DFT results

1. PbAl2BaO6 [P4/mmm, no. 123]: r2SCAN+rVV10 density of states within about 0.2 eV of the Fermi level 0.486 states/eV per atom
2. Mn2Co4GaSn [R-3m]: DFT-PBE (remark: doubtful: it includes the strain energy of another functional's geometry) formation energy -0.15 eV per atom
3. TiZrSi2O8 [Pm, no. 6]: SevenNet-l3i5 (machine-learned potential) volume 20.4 Å³ per atom
4. MoW [Cmmm, no. 65], ε = +1.6% along [001], all other strain components zero: EAM (force field) (remark: without LO-TO splitting) highest zone-center phonon 255 cm⁻¹
5. RuIr2NbO8 [Imm2]: SevenNet-l3i5 (machine-learned potential) lowest optical phonon at the zone centre (negative if imaginary) 85.03 cm⁻¹
6. AlCu3Ni2 [Pm, no. 6]: DFT (LDA) magnetic moment 0.10 μB per atom
7. Zr2SrBaSe6 [P-6m2, no. 187]: PBE+rVV10L volume 27.8 Å³ per atom
8. C15 Cu2Mg, (111) in-plane biaxial strain of -2.25%: PET-OMAD-S (machine-learned potential) volume 13.5 Å³ per atom; vs experiment: unstrained Cu2Mg (Fd-3m): volume 14.42 Å³/atom (diffraction)
9. AsGa2AlSb4 [P-4m2, no. 115]: DFT-HSE06 calculated band gap 0.00 eV
10. FeCoB2 [Amm2], +2% uniaxial strain along [100]: WC magnetic moment 0.17 μB per atom
11. IrTi2HfSi4 [Pm, no. 6], (001) in-plane biaxial strain of -1.2%: SCAN density of states within about 0.2 eV of the Fermi level 0.459 states/eV per atom
12. ScGe2NbO6 [Amm2], -1% biaxial strain in the (001) plane: DFT-PBEsol energy relative to the unstrained cell 1.740 meV/atom, mean in-plane stress, positive in tension -2.074 GPa